DFT results

Bi<sub>3</sub>In<sub>3</sub>Y<sub>10</sub> (P-62m) / r2SCAN / bulk modulus: 61 GPa
Bi<sub>2</sub>BrEuO<sub>4</sub> (P4/mmm) / r2SCAN / bulk modulus: 71 GPa
Cr<sub>3</sub>FePd<sub>12</sub> (P4/mmm) / r2SCAN / bulk modulus: 171 GPa
chalcopyrite P<sub>2</sub>SiZn (I-42d) / r2SCAN / bulk modulus: 94 GPa; vs experiment: bulk modulus = 97.5 GPa (powder)
Pt<sub>3</sub>Sc<sub>4</sub> (R-3m) / r2SCAN / bulk modulus: 122 GPa
I<sub>2</sub>LiO<sub>8</sub>V (P2<sub>1</sub>/c) / r2SCAN / bulk modulus: 45 GPa
Al<sub>2</sub>LaZn<sub>10</sub> (Fmmm) / r2SCAN / bulk modulus: 87 GPa
Nb3V8Pt (R3m) / r2SCAN / bulk modulus: 200 GPa